DFT results

At the PET-OMAD-S (machine-learned potential) level, Ag1 Br4 Sb1 (P2/m) (1 GPa) shows a V/N of 29.1 A^3/atom.
At the rigid-ion Morse (force field) level, strontium zirconate (Amm2) (remark: doubtful) shows a V/N of 14.4 A^3/atom. In the lab, SrZrO3 (Pnma) shows a volume of 13.79 Å³/atom (diffraction).
According to rVV10, FeCo2 (P-3m1) has a V/N of 11.3 A^3/atom.
At the PBE+D3(BJ) level, zirconium diselenide (Pa3̄) shows a V/N of 23.8 A^3/atom.